Computed values

Within LDA, CsPt2Se3 in R-3m (+2% biaxial strain in the (10-10) plane) is found to have a calculated band gap of 0.84 eV.
In experiments on GaTe0.5Se0.5 (alloy, monoclinic, C2/m), the band gap is 1.8 eV (nanostructure, photoluminescence). Within HSE06@PBE, Ga2TeSe in P-6m2 (-3% biaxial strain in the (0001) plane) is found to have a calculated band gap of 1.04 eV.
Within PBEsol, Mn3Ni2Si in Fd-3m is found to have a calculated band gap of 0.00 eV.
As measured, unstrained Au0.5Pt0.5 (alloy) has a band gap of 0 eV (metallic, no gap). Within revPBE, PtAu in P4/mmm (+1% biaxial strain in the (110) plane, other dimensions held) is found to have a calculated band gap of 0.00 eV.
When Mn (β, P4132) is measured, the band gap is 0 eV (metallic, no gap). manganese in Fm-3m (started as Fmmm) was studied in PBEsol, where its calculated band gap equals 0.00 eV.
SbNiS3 in C2/m (at 3 GPa) was studied in optB86b-vdW, where its calculated band gap equals 0.00 eV.
Within GW (G0W0@PBEsol), InAl2P3 in Pmm2 (-3.6% biaxial strain in the (010) plane) is found to have a calculated band gap of 1.56 eV.
InScAl2N4 in P-42m was studied in HSE06, where its calculated band gap equals 3.56 eV.
Measurements on unstrained Al2O3 (phase not stated) find a band gap of 8.8 eV (direct). alumina in R-3 (+2% uniaxial strain along [0001]) was studied in PBEsol, where its calculated band gap equals 5.67 eV.
Within PBEsol, Co2Ni2Ag in R-3m is found to have a calculated band gap of 0.00 eV.
InGaAlN3 in P3m1 was studied in HSE06@PBE, where its calculated band gap equals 1.56 eV.
HgZnS2 in P3m1 (+1.6% uniaxial strain along [0001]) was studied in rSCAN, where its calculated band gap equals 0.72 eV.
Within PBEsol, TaVCo4 in F-43m (-2.4% uniaxial strain along [001]) is found to have a calculated band gap of 0.00 eV.
Within rSCAN, Cs2RbF3 in I4/mmm is found to have a calculated band gap of 5.74 eV.
Within PBEsol, NbTaAl6 in C2/m (-1% biaxial strain in the (001) plane) is found to have a calculated band gap of 0.00 eV.
NaHMn2O5 in Cm was studied in HSEsol (remark: not the ground state), where its calculated band gap equals 0.00 eV.
Within HSE06@PBE, cesium niobate in Amm2 is found to have a calculated band gap of 5.58 eV.
When TiRu (Pm-3m) is measured, the band gap is 0 eV (B2, a metal, no gap). Within revTPSS, B2 TiRu in Pm-3m is found to have a calculated band gap of 0.00 eV.
HfTiNi2Si4 in Pm (+1% uniaxial strain along [100]) was studied in PBE, where its calculated band gap equals 0.00 eV.
Within PBE0@PBE, Mo2SSe2Te in P3m1 (-0.8% biaxial strain in the (0001) plane) is found to have a calculated band gap of 1.59 eV.
ScTaFe4 in P63mc was studied in PBEsol, where its calculated band gap equals 0.00 eV.
In the lab, HfS2 (P-3m1) shows a band gap of 1.96 eV (indirect). hafnium disulfide in P4_2/mnm was studied in PBEsol, where its calculated band gap equals 0.26 eV.
Within LDA, lutetium niobate in P-4m2 is found to have a calculated band gap of 1.33 eV.
A sheet of WMoSe3Te (+1.5% uniaxial strain along a shortest lattice vector, other dimensions held) was studied in HSE06@PBE, where its calculated band gap equals 1.86 eV.
Experiment gives unstrained ZnS (cubic, F-43m) a band gap of 3.8 eV (single crystal). cubic zinc sulfide (-0.75% uniaxial strain along [111]) was studied in GW (G0W0@PBE), where its calculated band gap equals 3.31 eV.
In experiments on unstrained Fe (Im-3m), the band gap is 0 eV (a metal, no gap). hcp iron in P6_3/mmc (+3.38% shear strain between [1-100] and [11-20]) was studied in LDA, where its calculated band gap equals 0.00 eV.
Within HSE06, HfZrNb2O8 in Amm2 is found to have a calculated band gap of 0.00 eV.
Within PBEsol, PbGeC2 in P3m1 (on the lattice of PbSiC2) is found to have a calculated band gap of 0.38 eV.
CdZnTe2 in Pmn2_1 was studied in WC, where its calculated band gap equals 0.80 eV.
SrAl2SnO6 in R32 (at 12 GPa) was studied in LDA, where its calculated band gap equals 0.83 eV.
WHfS2Te2 in P-6m2 (+0.5% biaxial strain in the (0001) plane) was studied in rev-vdW-DF2, where its calculated band gap equals 0.00 eV.
Within HSEsol, CrGaS2Cl2 in Pmm2 is found to have a calculated band gap of 1.36 eV.